Computed values

formula & space group & case & method & calculated lowest direct bandgap [eV] & measured \\
\hline
RbTlPb$_2$Cl$_6$ & R3, #146 & in the unit cell of KTlPb$_2$Cl$_6$ & DFT (r2SCAN) & 3.340 & - \\
CaGe$_3$S$_4$ & Pm, #6 & -2.4% (010) biaxial strain & GW (G0W0 from r2SCAN) & 0.909 & - \\
CaIrO3-type MgGeO$_3$ & - & ε_[010] = +0.75%, uniaxial & r2SCAN50 & 8.324 & unstrained MgGeO3 (Pbca): optical gap 5.68 eV (polycrystal, 295 K, diffuse reflectance) \\
Ga$_2$TeS & P6$_3$mc, #186 & - & DD-r2SCANH & 1.791 & - \\